{"compound": "AlB4N5", "space_group": "I-4m2, No. 119", "method": "r2SCAN meta-GGA", "remark": "without LO-TO splitting", "highest zone-center phonon frequency [cm⁻¹]": 1213}
{"compound": "Ta3W2", "space_group": "I4/mmm, No. 139", "method": "HSE06 hybrid DFT", "remark": "without LO-TO splitting", "highest zone-center phonon frequency [cm⁻¹]": 183}
{"compound": "CdHgZn2Se4", "space_group": "P-42m, No. 111", "method": "DFT (PBEsol)", "remark": "without LO-TO splitting", "highest zone-center phonon frequency [cm⁻¹]": 203}
{"compound": "CaTe", "space_group": "P6_3/mmc, No. 194", "system": "pressure 1.5 GPa, wurtzite (B4) input structure", "method": "DFT (PBEsol)", "remark": "without LO-TO splitting", "highest zone-center phonon frequency [cm⁻¹]": 195}
{"compound": "ordered MnIn0.5Al0.5", "space_group": "P4/mmm, No. 123", "method": "PET-OMat-S (machine-learned potential)", "remark": "without LO-TO splitting", "highest zone-center phonon frequency [cm⁻¹]": 301}
{"compound": "NaICl2", "space_group": "C2/c, No. 15", "method": "r2SCAN meta-GGA", "remark": "without LO-TO splitting", "highest zone-center phonon frequency [cm⁻¹]": 263}
{"compound": "LaY2Cd", "space_group": "P4/mmm, No. 123", "method": "DFT (PBEsol)", "remark": "without LO-TO splitting", "highest zone-center phonon frequency [cm⁻¹]": 133}
{"compound": "ordered BaSe0.25Te0.75", "space_group": "Pmmm, No. 47", "system": "-0.8% equibiaxial strain in (001)", "method": "r2SCAN meta-GGA", "remark": "without LO-TO splitting", "highest zone-center phonon frequency [cm⁻¹]": 122}
{"compound": "zinc-blende ZnTe", "system": "+1.5% shear deformation between [110] and [001]", "expt.": "unstrained ZnTe (zinc blende, F-43m): highest zone-centre phonon = 177 cm⁻¹ (single crystal, 300 K, off-resonance Raman)", "method": "r2SCAN meta-GGA", "remark": "without LO-TO splitting", "highest zone-center phonon frequency [cm⁻¹]": 178}
{"compound": "ordered AlAs0.25P0.75", "space_group": "Amm2, No. 38", "method": "DFT (PBEsol)", "remark": "without LO-TO splitting", "highest zone-center phonon frequency [cm⁻¹]": 427}
{"compound": "Nb3WO8", "space_group": "Pm-3m", "system": "+0.8% uniaxial strain along [111]", "method": "HSE06 hybrid DFT", "remark": "without LO-TO splitting", "highest zone-center phonon frequency [cm⁻¹]": 636}
{"compound": "ordered Ta2Ge0.5Si0.5", "space_group": "I422, No. 97", "method": "DFT (PBEsol)", "remark": "without LO-TO splitting", "highest zone-center phonon frequency [cm⁻¹]": 397}
{"compound": "WO3", "space_group": "P-421m", "system": "+0.75% biaxial strain in the (001) plane", "method": "B3LYP", "remark": "without LO-TO splitting", "highest zone-center phonon frequency [cm⁻¹]": 1047}
{"compound": "ordered GeS1.25Se0.75", "space_group": "Pm, No. 6", "method": "r2SCAN+D3(BJ)", "remark": "without LO-TO splitting", "highest zone-center phonon frequency [cm⁻¹]": 386}
{"compound": "tetragonal AgGaS2", "system": "[001] axis strained uniaxially by -0.75%", "expt.": "unstrained AgGaS2 (I-42d): highest zone-centre phonon = 368.3 cm⁻¹ (E(TO) mode)", "method": "r2SCAN meta-GGA", "remark": "without LO-TO splitting", "highest zone-center phonon frequency [cm⁻¹]": 361}
{"compound": "BeCdSeTe", "space_group": "Pmm2", "system": "+1.5% biaxial strain in the (100) plane", "method": "DFT-LDA", "remark": "without LO-TO splitting", "highest zone-center phonon frequency [cm⁻¹]": 463}
{"compound": "MgCu2SiSe4", "space_group": "Pmn21", "method": "r2SCAN meta-GGA", "remark": "without LO-TO splitting", "highest zone-center phonon frequency [cm⁻¹]": 415}
{"compound": "Ba2MgS3", "space_group": "P-3m1, No. 164", "method": "PET-MAD-S 1.6 (machine-learned potential)", "remark": "without LO-TO splitting", "highest zone-center phonon frequency [cm⁻¹]": 304}
{"compound": "Ca2LaTaO6", "space_group": "R-3, No. 148", "system": "fixed Sr2LaTaO6 cell", "method": "DFT (PBEsol)", "remark": "without LO-TO splitting", "highest zone-center phonon frequency [cm⁻¹]": 712}
{"compound": "GaNbO4", "space_group": "Pnc2", "method": "r2SCAN meta-GGA", "remark": "without LO-TO splitting", "highest zone-center phonon frequency [cm⁻¹]": 854}
{"compound": "GaN", "space_group": "P4_2/mnm, No. 136", "system": "pressure: 8 GPa", "expt.": "GaN (F-43m) at ambient pressure: highest zone-centre phonon = 552 cm⁻¹", "method": "r2SCAN meta-GGA", "remark": "without LO-TO splitting", "highest zone-center phonon frequency [cm⁻¹]": 790}
{"compound": "RbKAg2Se2", "space_group": "P-3m1, No. 164", "method": "optPBE-vdW", "remark": "without LO-TO splitting", "highest zone-center phonon frequency [cm⁻¹]": 139}
{"compound": "MoSi2-type Au2Al", "space_group": "I4/mmm", "system": "+1% biaxial strain in the (110) plane", "method": "r2SCAN meta-GGA", "remark": "without LO-TO splitting", "highest zone-center phonon frequency [cm⁻¹]": 209}
{"compound": "Au2In2BiSb", "space_group": "P-4m2, No. 115", "system": "(001)-plane biaxial strain: +3%, cell clamped out of plane", "method": "PET-OMat-S (machine-learned potential)", "remark": "without LO-TO splitting", "highest zone-center phonon frequency [cm⁻¹]": 106}